DFT results

HSE06 run on Sc2Se3 (space group Fddd), (010) surface, 10.7 Å film finished: conduction band minimum below the vacuum level = 4.13 eV
PBEsol run on Co-Pt-Ni compound Co₂Pt₂Ni₃ (space group R3̄m) finished: net magnetization = 0.85 μB per atom
PBEsol run on rock-salt ZnO (space group Fm-3m), H substituting for O, 1 in 16 finished: computed largest energy gap near the Fermi level = 1.604 eV, computed energy of the lowest unoccupied state relative to the highest occupied state = 0.000 eV [lab value: undoped ZnO (hexagonal): band gap 3.2 eV (300 K, direct)]
HSE06 run on Ta-Pd compound Ta₃Pd₂ (space group I4/mmm), neutral missing Ta atom (next to 5 Pd and 9 Ta), simulation box of 25 atoms finished: electronic density of states near the Fermi level (within about 0.4 eV) = 0.591 states/eV per atom
HSE06 run on Cd4ZnS3Se2 (space group Cm), (010) surface, 6.2 Å film finished: conduction band minimum below the vacuum level = 3.71 eV
SevenNet-0 (machine-learned potential) run on Sr₃Al₃SiGeNbO₁₄ (space group P3) finished: enthalpy of formation = -2.89 eV per atom
r²SCAN+D4 run on Cd2ZnS3 (space group Pmn21) finished: computed energy band gap = 1.77 eV
r2SCAN run on FrCrSe₂ (francium chromium selenide), (112̄0) thin film, roughly 8 angstroms thick, using the ordered phase's crystallographic axes, outermost francium atoms replaced by sodium finished: conduction band minimum below the vacuum level = 3.75 eV
LDA run on Ga₆N₂PAs₃ (space group P1) finished: electronic density of states near the Fermi level (within about 0.4 eV) = 0.075 states/eV per atom
PBEsol run on chalcopyrite AgAlS₂ (space group I4̄2d), Lu on the Ag site, 1 out of 8 (remark: doubtful) finished: total spin magnetic moment of the cell = 1.082 μ_B, largest single-site spin moment (m_max) = 0.169 μ_B
LDA run on MgHf2C (space group P63/mmc) finished: electronic density of states near the Fermi level (within about 0.4 eV) = 0.663 states/eV per atom
r2SCAN run on Nb-Ir-Ni compound NbIrNi₄ (space group F4̄3m), neutral Ir-on-Nb antisite, supercell size: 24 atoms, reference: pure elements (remark: doubtful: it includes the strain energy of another functional's geometry) finished: E_form = 2.04 eV
r²SCAN+rVV10 run on MgCu2-type BaPt₂, Pd on the Pt site, 1 out of 16 finished: substitution energy = 0.24 eV
HSE12 run on Cd₃Zn₃S₄Se₂ (space group C2) finished: computed lowest direct bandgap = 2.601 eV, hole effective mass (harmonic mean over directions) = 0.400 m_0
HISS run on CdGa₂HfO₆ (cadmium gallium hafnium oxide) (space group P3̄m1), (112̄0) slab, d_slab = 3.4 Å finished: ionization potential = 8.24 eV
TM run on Mg2TiAu3 (space group P4/mmm), (101) surface, 6.0 Å film (remark: doubtful: it includes the strain energy of another functional's geometry) finished: surface formation energy = 1.53 J/m2
SOGGA run on Sc-Cu-Ga compound Sc₃Cu₆Ga₅ (space group C2/m) finished: electronic density of states near the Fermi level (within about 0.4 eV) = 0.505 states/eV per atom
r2SCAN run on TiSn₃S₆Se₂ (space group R3̄m) finished: lattice constant a = 7.532 angstrom, cell parameter along the c axis = 17.45 angstrom
r²SCAN+D3(BJ) run on CaLa₂As₂ (calcium lanthanum arsenide) (space group P4/mbm), (100) slab, d_slab = 8.0 Å finished: electronic density of states near the Fermi level (within about 0.2 eV) = 0.737 states/eV per atom
PBEsol run on NaPbIrH₆ (sodium lead iridium hydride) (space group F4̄3m), Pt on the Ir site, 1 out of 4 finished: substitution energy = 1.13 eV
GAM run on Mn₃IrSi (manganese iridium silicide) (space group P2₁3), (110) slab, d_slab = 8.8 Å (remark: doubtful: it includes the strain energy of another functional's geometry) finished: surface formation energy = 2.39 J/m2
PBEsol run on Cs₂Ru₄AsP₃ (space group Amm2) finished: enthalpy of formation = -0.58 eV per atom
HSE06 run on β-Li₃PO₄ finished: lattice constant a = 6.086 angstrom, b = 5.220 angstrom, cell parameter along the c axis = 4.842 angstrom [lab value: a = 6.115, b = 5.239, c = 4.855 Å (diffraction, on the paper's own axes)]
r2SCAN run on La2Zn2In (space group P4/mbm), (100) surface, 10.8 Å film finished: average distance from each atom to its closest neighbor = 2.859 angstrom, distance between the top and bottom atomic planes of the slab = 9.347 angstrom, min. internuclear distance = 2.569 angstrom
MACE-MPA-0 (machine-learned potential) run on LaYOs4 (space group F-43m), Lu substituting for Y, 1 in 4 finished: substitution energy = -0.06 eV
DD-r²SCANH run on TiGeO₄ (space group Cmmm) finished: computed energy band gap = 3.29 eV
r2SCAN run on V-Al compound V₂Al (space group I4/mmm) finished: volume = 14.0 Å^3/atom
r²SCAN+SOC run on Pt5Ag4 (space group I4/mmm) finished: enthalpy of formation = 0.02 eV per atom
HSE06 run on TaNb2Mo2Si10 (space group Fmmm) finished: computed energy band gap = 0.00 eV
HSE06 run on Pb₈Mg₂TeS₅Se₄ (space group Amm2) finished: average nearest-neighbor distance for tellurium atoms = 2.824 angstrom
r2SCAN run on CuAsSe2 (space group Pna21) finished: computed lowest direct bandgap = 0.280 eV
PBEsol run on Pd-Cu-Sn compound Pd₄CuSn (space group C2/m), (100) slab, d_slab = 9.0 Å finished: surface formation energy = 1.38 J/m2